Calculated properties

Crystal  Symmetry  System  Theory  Remark  Result  experiment
AgPtMo6  Pm-3  -  r2SCAN+rVV10  -  electronic DOS in a window of about ±0.2 eV centered on the Fermi energy 0.765 states/eV per atom  -
Zn4Cu2Rh  I4/mmm  -  PET-OMat-S (machine-learned potential)  -  G_Hill 50.02 GPa; Hill Young's modulus EH 130.2 GPa; elastic stiffness coefficient c11 175.3 GPa; elastic stiffness coefficient c12 59.82 GPa; elastic stiffness coefficient c13 93.26 GPa; elastic stiffness coefficient c33 142.6 GPa  -
Al3Ir2Ca  P4/mmm  -  DFT-PBEsol  -  calculated Eg 0.00 eV  -
AgAuMgLa  R3m  -  DFT-HSE06  -  formation energy per atom -0.54 eV/atom  -
NiAs-type CuSn  -  -  PET-OMAD-S (machine-learned potential)  without LO-TO splitting  ω_max(Γ) 233 cm⁻¹  -
AlZn2Y  Amm2  -  PET-OMat-S (machine-learned potential)  -  K0 73 GPa  -
Al3InN2As2  P3m1  at 10 GPa  HISS  -  electronic DOS in a window of about ±0.2 eV centered on the Fermi energy 0.020 states/eV per atom  -
PdCa2H4  I4/mmm  -  DFT-PBEsol  -  K0 52 GPa  -
two-layer pseudowollastonite (CaSiO3)  C2/c  -1% biaxial strain in the (001) plane  DFT-r2SCAN  -  unit cell dimension a 11.69 angstrom; unit-cell edge length b 6.777 angstrom; unit-cell parameter c 10.58 angstrom; calculated density 2.957 g/cc; ⟨dNN⟩ 1.740 angstrom; minimum first-shell distance around O 1.586 angstrom  unstrained CaSiO3 (pseudowollastonite, C2/c): density = 2.9 g/cm³
VNa2I3F  Immm  -  PET-OMat-S (machine-learned potential)  without LO-TO splitting  ω_max(Γ) 429 cm⁻¹  -
MgZnPb2Br8  C2/m  -4.5% uniaxial strain along [010], other dimensions held  DFT (LDA)  -  calculated Eg 2.24 eV  -
Hg4Pb2Se3S3  P1  -  DFT-HSE06  doubtful: it relaxed to a cell whose proportions differ from the given one's by over 8%  formation energy per atom -0.31 eV/atom  -
ordered MgSe0.8Te0.2  R3m  -  DFT (LDA)  -  CBM effective mass 0.18 m₀  -
Al4P3N  Pm-3m  -  DFT-r2SCAN  -  calculated density 3.120 g/cc; ⟨dNN⟩ 2.427 angstrom; unit cell dimension a 4.854 angstrom; average bond length from N to its 6 closest atoms 2.427 angstrom; average bond length from P to its 6 closest atoms 2.427 angstrom  -
TaNiCoCu3  R3m  -  MACE-MPA-0 (machine-learned potential)  -  transverse acoustic velocity vT in polycrystalline form 2.689 km s⁻¹; Debye temperature from elastic wave velocities 387.6 K  -
zircon-type scandium vanadate  -  -  DFT-r2SCAN  without LO-TO splitting  ω_max(Γ) 934 cm⁻¹  highest zone-centre phonon = 914.2 cm⁻¹ (powder, Raman)
alpha-quartz GeO2  P3121  -  SG4  without LO-TO splitting  ω_max(Γ) 908 cm⁻¹  highest zone-centre phonon = 960 cm⁻¹ (Raman)
AuAg  P-6m2  -  HSE12s  without LO-TO splitting  ω_max(Γ) 125 cm⁻¹  -
RhAuF4  Cmmm  -  r2SCAN+D3(BJ)  doubtful  hole eff. mass (directional harmonic avg.) 2.177 m₀  -
Cu4Ru  R-3m  -  MACE-MPA-0 (machine-learned potential)  without LO-TO splitting  ω_max(Γ) 232 cm⁻¹  -
ordered Sn0.25Si0.75  Cmcm  -  PET-OMAD-S (machine-learned potential)  -  G_Hill 35.40 GPa; Hill Young's modulus EH 91.05 GPa; Poisson's ratio νH in the Hill approximation 0.286; Vickers hardness HV from an empirical formula 5.346 GPa; speed of sound (longitudinal, polycrystalline) 5.705 km s⁻¹; transverse acoustic velocity vT in polycrystalline form 3.124 km s⁻¹  -
Sr6GeO8  Fm-3m  -  r2SCAN+D3(BJ)-ATM  -  average ε∞ 3.425; static refractive index n(0) averaged over directions 1.851; signed birefringence (nε − nω) 0.000  -
Ga4InMgS8  F-43m  -2% uniaxial strain along [111]  PBEsol+D3(BJ)  -  electronic DOS in a window of about ±0.4 eV centered on the Fermi energy 0.181 states/eV per atom  -
Sn2AgNi2Pd  Cmmm  +2.4% biaxial strain in the (100) plane, other dimensions held  DFT-HSE06  -  min. optical phonon freq. at Γ (imag. as negative) 25.75 cm⁻¹  -
SrHfO3  R-3c  -  DFT-r2SCAN  -  min. optical phonon freq. at Γ (imag. as negative) -32.44 cm⁻¹; average ε∞ 4.078; static refractive index n(0) averaged over directions 2.019; signed birefringence (nε − nω) -0.026  -
AgPdSrBa  Amm2  -  DFT-PBEsol  -  formation energy per atom -0.39 eV/atom  -
Al2InN3  Imm2  -0.5% biaxial strain in the (010) plane  DFT-PBEsol  -  calculated Eg 1.73 eV  -
cesium sodium indium chloride  Fm-3m  -  DFT (LDA)  -  average ε∞ 2.990; static refractive index n(0) averaged over directions 1.729; signed birefringence (nε − nω) 0.000  -
Sr2N2Cl  C2/c  -  DFT-r2SCAN  -  unit cell dimension a 14.65 angstrom; unit-cell edge length b 4.105 angstrom; unit-cell parameter c 6.782 angstrom; calculated density 3.979 g/cc; ⟨dNN⟩ 2.086 angstrom; angle β between the conventional lattice vectors a and c 102.4 degrees  -
In4BSb5  Imm2  +1% biaxial strain in the (001) plane  DFT-PBEsol  -  min. optical phonon freq. at Γ (imag. as negative) 33.58 cm⁻¹  -
La4Ba3Se9  R3  -  SevenNet-l3i5 (machine-learned potential)  -  formation energy per atom -2.00 eV/atom  -
NbPt  Pmma  +3.6% shear strain between [010] and [001]  PET-OMat-S (machine-learned potential)  without LO-TO splitting  ω_max(Γ) 197 cm⁻¹  -